With DFT-LDA, we obtain for PTaC2 (P63mc, No. 186) an electronic DOS in a window of about ±0.2 eV centered on the Fermi energy of 0.701 states/eV per atom. With DFT (PBEsol), we obtain for B2 CoFe (Pm-3m) (remark: doubtful) an electronic DOS in a window of about ±0.2 eV centered on the Fermi energy of 0.685 states/eV per atom and a mean magnitude of the group velocity on the Fermi surface of 3.509 10⁵ m/s. With DFT (PBEsol), we obtain for NbNi3 (Pmmn) an electronic DOS in a window of about ±0.2 eV centered on the Fermi energy of 0.651 states/eV per atom. Calculations on S (C2/m, No. 12) with r2SCAN meta-GGA yield an electronic DOS in a window of about ±0.2 eV centered on the Fermi energy of 0.168 states/eV per atom and a mean magnitude of the group velocity on the Fermi surface of 6.195 10⁵ m/s. Calculations on ordered Ta0.6Nb0.4Ru (P2/m, No. 10) ([001], [010] shear strain component = +4.5%) with DFT (PBE) yield an electronic DOS in a window of about ±0.2 eV centered on the Fermi energy of 0.611 states/eV per atom, a total energy per atom referenced to zero strain of 10.05 meV per atom and a shear stress σs of 4.471 GPa. Calculations on Pb4C3Ge (P-4m2, No. 115) (biaxially strained by +3% in the (001) plane) with r2SCAN meta-GGA yield an electronic DOS in a window of about ±0.2 eV centered on the Fermi energy of 0.211 states/eV per atom. Calculations on SiGe (P63/mmc) (at 2 GPa) with r2SCAN meta-GGA yield an electronic DOS in a window of about ±0.2 eV centered on the Fermi energy of 0.330 states/eV per atom, a mean magnitude of the group velocity on the Fermi surface of 11.89 10⁵ m/s and a H − HWZ of 394.7 meV per atom. Calculations on WCoSi2 (P4/mmm, No. 123) with r2SCAN meta-GGA yield an electronic DOS in a window of about ±0.2 eV centered on the Fermi energy of 0.686 states/eV per atom. With DFT (PBEsol), we obtain for Ag2Cu3InSn2 (Pm) (+2% uniaxial strain along [010], other dimensions held) an electronic DOS in a window of about ±0.2 eV centered on the Fermi energy of 0.315 states/eV per atom. With DFT (PBE), we obtain for Nb5Al2C3 (R-3m) an electronic DOS in a window of about ±0.2 eV centered on the Fermi energy of 0.327 states/eV per atom. With optB88-vdW, we obtain for VZrS2Te2 (P-6m2, No. 187) (with the lattice vectors of WZrS2Te2) an electronic DOS in a window of about ±0.2 eV centered on the Fermi energy of 0.856 states/eV per atom, a spin polarisation in the vicinity of the Fermi level of -28.94 % and a maximum local spin moment of 0.860 Bohr magnetons. With vdW-DF-C09, we obtain for TaSi4CGe4 (Imm2, No. 44) an electronic DOS in a window of about ±0.2 eV centered on the Fermi energy of 0.403 states/eV per atom. With DFT (PBE), we obtain for Ga2AlNSb2 (I-4m2) (+1% biaxial strain in the (110) plane) an electronic DOS in a window of about ±0.2 eV centered on the Fermi energy of 0.345 states/eV per atom, a total energy per atom referenced to zero strain of 1.026 meV per atom and an average in-plane stress (tensile positive) of 0.705 GPa. With DFT (PBE), we obtain for MnZn3 (Pm-3m) (remark: not the ground state) an electronic DOS in a window of about ±0.2 eV centered on the Fermi energy of 0.580 states/eV per atom, a mean magnitude of the group velocity on the Fermi surface of 5.075 10⁵ m/s, a spin polarisation in the vicinity of the Fermi level of -32.18 % and a maximum local spin moment of 2.919 Bohr magnetons. When MnZn3 (α) is measured, the ordered moment is 2.5 μB (for Mn, neutron diffraction). With DFT (PBEsol), we obtain for PdPtSeTe (Pmm2, No. 25) (remark: doubtful) an electronic DOS in a window of about ±0.2 eV centered on the Fermi energy of 0.187 states/eV per atom. Calculations on Nb5CN4 (P-6m2, No. 187) with DFT (PBEsol) yield an electronic DOS in a window of about ±0.2 eV centered on the Fermi energy of 0.297 states/eV per atom. Calculations on HfNb3Si4 (Pm) with LAK yield an electronic DOS in a window of about ±0.2 eV centered on the Fermi energy of 0.447 states/eV per atom. With PW91, we obtain for BaSn2P2 (I4/mmm, No. 139) (with the lattice vectors of BaZn2P2) an electronic DOS in a window of about ±0.2 eV centered on the Fermi energy of 0.346 states/eV per atom. Calculations on TaTiN (P4/nmm, No. 129) (biaxially strained by +1% in the (100) plane) with DFT (PBE) yield an electronic DOS in a window of about ±0.2 eV centered on the Fermi energy of 0.969 states/eV per atom. Calculations on GaN (P-6m2) with DFT-LDA yield an electronic DOS in a window of about ±0.2 eV centered on the Fermi energy of 0.288 states/eV per atom and a mean magnitude of the group velocity on the Fermi surface of 5.022 10⁵ m/s. With r2SCAN meta-GGA, we obtain for TaSiC2 (P63mc) an electronic DOS in a window of about ±0.2 eV centered on the Fermi energy of 0.336 states/eV per atom. Calculations on SrCr2As2 (I4/mmm, No. 139) (under uniaxial strain of +3.6% in the [001] direction) with DFT (PBE) yield an electronic DOS in a window of about ±0.2 eV centered on the Fermi energy of 0.650 states/eV per atom, a maximum local spin moment of 2.436 Bohr magnetons, a total energy per atom referenced to zero strain of 4.242 meV per atom and a stress along the uniaxial loading direction (positive for tension) of 1.975 GPa. Measurements on unstrained SrCr2As2 (I4/mmm) find an ordered moment of 1.9 μB (polycrystal, for Cr, 12 K, neutron powder diffraction). With DFT-LDA, we obtain for CoPdSi2 (Pmc21, No. 26) (with the lattice vectors of PtPdSi2) an electronic DOS in a window of about ±0.2 eV centered on the Fermi energy of 0.351 states/eV per atom. With DFT (PBEsol), we obtain for FeB-type TiB (under biaxial strain of +2% in the (001) plane, other dimensions fixed) an electronic DOS in a window of about ±0.2 eV centered on the Fermi energy of 0.515 states/eV per atom, a total energy per atom referenced to zero strain of 12.85 meV per atom and an average in-plane stress (tensile positive) of 10.73 GPa. Calculations on Hg3S2Se (P-3m1, No. 164) (with the lattice vectors of Pb3S2Se) with MS2 yield an electronic DOS in a window of about ±0.2 eV centered on the Fermi energy of 0.517 states/eV per atom. With revPBE, we obtain for CuSn (P63/mmc) (on the lattice of AuSn) an electronic DOS in a window of about ±0.2 eV centered on the Fermi energy of 0.413 states/eV per atom and a mean magnitude of the group velocity on the Fermi surface of 10.16 10⁵ m/s. Calculations on AgF (Pm-3m) with DFT (PBEsol) (remark: doubtful) yield an electronic DOS in a window of about ±0.2 eV centered on the Fermi energy of 0.148 states/eV per atom. Calculations on eta-AuSn4 (Ccce, No. 68) (biaxially strained by -0.75% in the (010) plane) with r2SCAN meta-GGA yield an electronic DOS in a window of about ±0.2 eV centered on the Fermi energy of 0.401 states/eV per atom, a total energy per atom referenced to zero strain of 0.887 meV per atom and an average in-plane stress (tensile positive) of -0.775 GPa. Calculations on Ni3Sn2Bi2 (C2/m, No. 12) (biaxially strained by +4.5% in the (001) plane) with WC (remark: doubtful: this method may have relaxed the cell to another structure than the given one) yield an electronic DOS in a window of about ±0.2 eV centered on the Fermi energy of 0.472 states/eV per atom, a total energy per atom referenced to zero strain of 19.62 meV per atom and an average in-plane stress (tensile positive) of 4.575 GPa. Calculations on Ga2NP (P-3m1, No. 164) (with the lattice vectors of Al2NP) with rev-vdW-DF2 yield an electronic DOS in a window of about ±0.2 eV centered on the Fermi energy of 0.293 states/eV per atom and a mean magnitude of the group velocity on the Fermi surface of 10.05 10⁵ m/s. Calculations on GaSi2 (P-3m1, No. 164) with r2SCAN meta-GGA (remark: doubtful) yield an electronic DOS in a window of about ±0.2 eV centered on the Fermi energy of 0.355 states/eV per atom. With DFT (PBE), we obtain for WMo (Cmmm) (+0.5% uniaxial strain along [001]) an electronic DOS in a window of about ±0.2 eV centered on the Fermi energy of 0.532 states/eV per atom, a mean magnitude of the group velocity on the Fermi surface of 7.783 10⁵ m/s, a total energy per atom referenced to zero strain of 0.344 meV per atom and a stress along the uniaxial loading direction (positive for tension) of 1.643 GPa.